Computed values

When Cd3MgO4 (Amm2) is calculated with PBE+D3(BJ), the calculated E_g (direct) is 0.350 eV. When the (0001) InScO3 surface (R-3) (14.3 Å film) is calculated with HSEsol, the calculated E_g (direct) is 4.415 eV. As measured, bulk PbWO4 (I41/a) has a band gap of 4.7 eV (thermoluminescence and photocurrent). We ran DFT-PBE on the (001) tetragonal lead tungsten oxide surface (9.2 Å film) and found that its calculated E_g (direct) is 3.397 eV. We ran DFT-PBE on the (11-20) surface of CsAsF6 (R-3) (7.4 Å film) and found that its calculated E_g (direct) is 5.850 eV.